DFT results

Compound, Symmetry, Case, Method, Remark, Calculated minimum direct band gap [eV], measured
Al₃B₅P₈, "Pmm2, no. 25", -, HSE06, -, 1.606, -
WMoS₃Se, "Cm, no. 8", "biaxial ε_∥ = +0.75%, (100) plane", r2SCAN+rVV10, -, 1.601, -
ordered GeS₀.₂₅Se₀.₇₅, "Pm, no. 6", uniaxial strain ∥ [100]: +1.2%, HSE06@PBE, -, 1.737, -
scandium(III) nitride (ScN), "P6₃/mmc, no. 194", "biaxial ε_∥ = -0.75%, (0001) plane", PBE0, -, 2.929, "unstrained ScN (rock-salt, Fm-3m): smallest direct gap = 2.1 eV"
HgZnSeTe, "R3m, no. 160", "biaxial ε_∥ = -1%, (10-10) plane", r2SCAN, doubtful: the gap is so narrow that the bands may be crossed or inverted, 0.093, -
Ge₅Si, "P3m1, no. 156", -, PW91, -, 0.244, -
quartz (silicon(IV) oxide), "P3₂21, no. 154", -, PBE, -, 6.209, "SiO2 (P42/mnm): optical gap = 8.75 eV (single crystal, 290 K, optical absorption threshold)"
pyrite-type ruthenium(IV) sulfide, -, -, B3LYP, -, 2.621, smallest direct gap = 1.85 eV
Zr₂GeSiO₈, "Cmm2, no. 35", -, mBJ, -, 4.114, -
GeSc2Te4, I-4m2, at 4 GPa, r2SCAN, -, 0.183, -
KMgAs, "P4/nmm, no. 129", "biaxial ε_∥ = -3%, (100) plane", HSE06@PBE, -, 1.954, -
ordered Ge₁.₅Si₁.₅N₄, "C2, no. 5", uniaxial strain ∥ [001]: -1%, HSE06@PBE, -, 4.612, -
SiH, "P-3m1, no. 164", "biaxial ε_∥ = -2%, (0001) plane", HSE06@PBE, -, 3.016, -
Au₃NbSe₃S, "R3m, no. 160", -, PBE0@PBE, -, 2.345, -
common salt (NaCl), -, using the AgCl cell parameters, HSE06, -, 6.657, "unstrained NaCl (NaCl type, Fm-3m): band gap = 8.5 eV"
bismuth antimonate (BiSbO₄), "P2₁/c, no. 14", -, PBE+D3(BJ), -, 1.460, -
ordered Ga₀.₅Al₁.₅O₃, "Pm, no. 6", -, HSE06@PBE, -, 4.839, "Ga0.5Al1.5O3 (alloy, R-3c): band gap = 7.88 eV (film, XPS energy-loss onset)"
Cd4S2SeTe, P3m1, -, HSE06, -, 0.828, -
gallium monosulfide (GaS), "R-3m, no. 166", "biaxial ε_∥ = -2.4%, (0001) plane", PBE+D3(BJ), -, 2.026, "GaS (3-layer polytype, R-3m): band gap = 2.55 eV (film, room-temperature photoluminescence)"
Pb5Sn2S5Se2, R3m, +3% biaxial strain in the (10-10) plane, PBE, -, 0.441, -
SnO2, -, sheet, optB88-vdW, -, 2.767, -
ditantalum pentoxide (Ta₂O₅), "Cmmm, no. 65", -, HSE06@PBE, -, 4.548, "Ta2O5 (Amm2): band gap = 4.0 eV (powder, diffuse reflectance)"
InGa₃Se₃S, "P3m1, no. 156", uniaxial strain ∥ [1-100]: +4.5%, PBE0+D3(BJ)-ATM, -, 1.618, -
In2Ga3N5, C2, -3% uniaxial strain along [010], rSCAN, -, 1.079, "In2Ga3N5 (alloy, P63mc): band gap = 2.05 eV (film, optical transmission)"